Sn2KSe4 [P1, no. 1], Br_Se (site 2 of 5), substituted fraction x = 1/16 by r²SCAN -> calculated widest gap in the density of states around E_F 0.775 eV, calculated energy separation between the highest filled and lowest empty states 0.000 eV
AlPtTa [F-43m, no. 216] by PBEsol -> hole effective mass (harmonic mean over directions) 0.203 m0, Hill shear modulus 83.89 GPa, VRH Young's modulus 219.2 GPa, c11 274.1 GPa, c12 146.2 GPa
InAg2Au [I4/mmm, no. 139], V_Ag (q = 0), supercell of 36 atoms by r²SCAN -> D(E) averaged from about 0.4 eV below to about 0.4 eV above E_F 0.291 states/eV per atom
Ag3Na9Sb4O16 [P2, no. 3] by SevenNet-0 (machine-learned potential) -> atomic volume 13.5 Å³ per atom
ScSbSe3 [R3m, no. 160], two-dimensional (2D) nanosheet, number of layers: 1 by rVV10 (remark: doubtful) -> E_vac − E_VBM 6.43 eV
ordered Ba0.5Ca0.5F [R-3m, no. 166], (11-20) face, d_slab = 10.9 Å by PBEsol -> calculated band gap 0.00 eV
Cu2YSb2S2O4 [I4/mmm, no. 139] by r2SCAN+SOC -> D(E) averaged from about 0.4 eV below to about 0.4 eV above E_F 0.286 states/eV per atom
ordered In0.5Ga0.5As0.375Sb0.625 [Pmm2, no. 25] by r2SCAN+D3(BJ)-ATM -> calculated energy separation between the highest filled and lowest empty states 0.000 eV
Ga2Au2Ba [I4/mmm, no. 139] by r²SCAN -> unit-cell edge length a 4.579 Å, lattice parameter c 11.07 Å, mass density 9.599 g/cm³, mean nearest-neighbour distance 2.815 Å, smallest interatomic separation 2.629 Å
ZnNi7 [Fm-3m, no. 225], O_i (q = 0), supercell of 32 atoms by vdW-DF2 -> D(E) averaged from about 0.4 eV below to about 0.4 eV above E_F 1.295 states/eV per atom, electron spin polarization in an energy window around E_F -34.27 %, largest single-site spin moment (m_max) 0.461 Bohr magnetons
Ti2Ge [P4/nmm, no. 129] by optB86b-vdW -> D(E) averaged from about 0.4 eV below to about 0.4 eV above E_F 0.923 states/eV per atom
NiTi2 [Fd-3m, no. 227], Pt_Ni, substituted fraction x = 1/8 by r²SCAN -> D(E) averaged from about 0.4 eV below to about 0.4 eV above E_F 1.164 states/eV per atom
PdNb8 [Fmmm, no. 69] by HSE06 (remark: doubtful: it includes the strain energy of another functional's geometry) -> E_form -0.07 eV/atom
HfGa2Cd3O8 [P1, no. 1], Al_Cd (site 3 of 3), substituted fraction x = 1/6 by HSE06 -> calculated widest gap in the density of states around E_F 2.550 eV, calculated energy separation between the highest filled and lowest empty states 0.000 eV
Hf5Si3 [P63/mcm], Rh substituting for Hf (15-fold site), 1 in 20 by mBEEF -> D(E) averaged from about 0.4 eV below to about 0.4 eV above E_F 0.513 states/eV per atom
GeCu2O4 [Fddd, no. 70] by mBJ -> largest single-site spin moment (m_max) 0.780 Bohr magnetons; vs experiment: GeCu2O4 (I41/amd): ordered moment 0.89 μB (for Cu, 2 K, neutron powder diffraction)
AgNiLa2 [P21/m, no. 11], V_Ag (q = 0), supercell of 32 atoms by r²SCAN -> D(E) averaged from about 0.4 eV below to about 0.4 eV above E_F 0.860 states/eV per atom
Zn3PBrI2 [Pm], neutral I vacancy (2-fold site), 28-atom cell by LDA -> M_tot per cell 0.926 Bohr magnetons, largest single-site spin moment (m_max) 0.254 Bohr magnetons
Ni4Pd4Rh [I4/mmm, no. 139], (1 1 0) face, d_slab = 22.4 Å by r²SCAN -> surface energy σ 1.74 J m⁻²
Al4CuCo2Ru [C2/m, no. 12], Ir_Co, substituted fraction x = 1/8 by PET-OMat-S (machine-learned potential) -> substitution energy -0.64 eV
Co2BaN2 [I4/mcm, no. 140], (1 0 1) face, d_slab = 5.0 Å by vdW-DF2 -> work function Φ 3.61 eV
Pd3Se4 [R-3m], P substituting for Se (site 1 of 2), 1 in 16 by r2SCAN+D3(BJ) -> D(E) averaged from about 0.4 eV below to about 0.4 eV above E_F 0.407 states/eV per atom
NbS2 [P-6m2, no. 187], two-dimensional (2D) nanosheet, thickness of 4 layers by rVV10 -> work function Φ 6.23 eV
In2PSb [Pm], Cd substituting for In (site 4 of 6), 1 in 12 by mBEEF (remark: doubtful: it includes the strain energy of another functional's geometry) -> substitution energy 0.51 eV
Zn7Se6Te [Imm2, no. 44], Cu_i (q = 0), 28-atom supercell, elemental reference states by HSE06 (remark: doubtful: it includes the strain energy of another functional's geometry) -> formation energy E_f 2.64 eV
HfCu2P2 [P-3m1, no. 164] by HSE06 (remark: doubtful: it includes the strain energy of another functional's geometry) -> E_form -0.72 eV/atom
Ag4Cu4Ti2SeS7 [Cm], far pair by PBEsol -> defect–defect interaction energy (negative if attractive) -0.004 eV
Ag6Ca5Sr [P2/m, no. 10], V_Ca (q = 0) (site 2 of 3), supercell of 24 atoms by r²SCAN -> D(E) averaged from about 0.4 eV below to about 0.4 eV above E_F 0.581 states/eV per atom
AlCo2Zr2 [P4/mbm, no. 127], (1 0 0) face, d_slab = 10.3 Å by r2SCAN+rVV10 -> work function Φ 3.60 eV
orthorhombic LaGaO3 [Pnma], Co substituting for Ga, 1 in 8 by HSE06 (remark: doubtful: two programs disagree under PBEsol) -> substitution energy 1.67 eV
AlZn2CaSi [Imm2, no. 44], (1 0 0) face, d_slab = 12.0 Å by HSE06 -> calculated band gap 0.00 eV
Zn2HgS3 [P3m1, no. 156], (11-20) face, d_slab = 5.8 Å by HISS -> electron affinity χ 3.64 eV